According to PET-OMAD-S (machine-learned potential), Pb$_2$CdSnSe$_4$ (P2/m) has a bulk modulus of 52 GPa. At the PET-MAD-S 1.6 (machine-learned potential) level, SrLaCdIn (F-43m) shows a V/N of 31.1 A^3/atom. According to SCAN, HfAuAl (F$\bar{4}$3m) ((001) plane strained biaxially by +1%) has a calculated smallest valence-to-conduction band gap at the same k-point of 0.818 eV. At the PBEsol level, Cu$_2$SnCl$_6$ (R3) (remark: doubtful: it includes the strain energy of another functional's geometry) shows an E$_f$ of -0.76 eV per atom. According to PBEsol, In$_2$Al$_2$P$_3$As (R3m) has a min. optical phonon freq. at Γ (imag. as negative) of 39.14 cm^-1. According to r2SCAN, InAu$_2$AsSe$_4$ (P1) has an electron band mass of 0.54 m₀. At the HSE06 level, InTaO$_4$ (Cmmm) ((001) plane strained biaxially by +4.5%) shows a V/N of 13.2 A^3/atom. Experimentally, unstrained InTaO4 (P2/c) has a volume of 11.98 Å³/atom (diffraction). At the MACE-MPA-0 (machine-learned potential) level, ScRhSe (F-43m) shows a V/N of 19.0 A^3/atom. According to SCAN+rVV10, CdBeSeTe (P3m1) has a calculated smallest valence-to-conduction band gap at the same k-point of 0.784 eV. At the MACE-MPA-0 (machine-learned potential) level, TaNb4 (P-1) shows a highest zone-center phonon frequency of the computed cell of 197.7 cm^-1. According to r2SCAN+rVV10, Cd$_2$Zr$_3$O$_8$ (C2/m) (-0.8% uniaxial deformation along [001]) has a calculated band-gap energy of 3.75 eV. At the HSE03 level, InGaCdO$_4$ (Imma) (in the InGaZnO$_4$ lattice) shows a calculated smallest valence-to-conduction band gap at the same k-point of 2.936 eV. According to PET-MAD-S 1.6 (machine-learned potential), HfTiCN (Pmn2$_1$) has a bulk modulus of 222 GPa. According to PBEsol, Ba$_2$AlNbO$_6$ (Fm$\bar{3}$m) (ε = +2.4% along [111], all other strain components zero) has a min. optical phonon freq. at Γ (imag. as negative) of 122.0 cm^-1, an average high-frequency dielectric constant of 4.942, a static refractive index n(0) averaged over directions of 2.223 and a Δn (n$_e$ − n$_o$) of 0.009. According to HSE06, Rb$_2$KI$_3$ (P$\bar{3}$m1) has an E$_f$ of -1.69 eV per atom. At the HSE06 level, La3YO (Pm-3m) shows a V/N of 28.1 A^3/atom. At the MS-PBEl level, Be$_2$CdZnSe$_4$ (R3m) shows an electron band mass of 0.17 m₀. At the TASK level, ordered CdSe$_{0.5}$Te$_{0.5}$ (R$\bar{3}$m) shows a density of states within about 0.2 eV of the Fermi energy of 0.161 states/eV per atom and an avg. Fermi velocity v$_F$ of 3.694 10⁵ m/s. According to PBEsol, BaHgAsH (P4/nmm) ((001) plane strained biaxially by -0.5%) has a density of states within about 0.2 eV of the Fermi energy of 0.126 states/eV per atom, a ΔE vs. the undeformed cell of 0.076 meV per atom and an average in-plane stress (tensile positive) of -0.198 GPa. According to SCAN+rVV10, Mg2NbRh4In (P4/mmm) has a V/N of 15.1 A^3/atom. At the optB88-vdW level, Rb2SBr4I2 (C2/m) shows a V/N of 34.7 A^3/atom. According to MACE-MPA-0+D3(BJ) (machine-learned potential), InAlTe$_3$ (P2$_1$/m) (sheared by +3.6% between the [010] and [001] axes) has a min. optical phonon freq. at Γ (imag. as negative) of 27.35 cm^-1. At the PET-OMAD-S (machine-learned potential) level, Ni2Ga2Al (P-3m1) (-1% biaxial strain in the (0001) plane) shows a V/N of 13.2 A^3/atom. According to PET-OMat-S (machine-learned potential), K$_3$TeH (Pm$\bar{3}$m) has a V/N of 31.3 A^3/atom.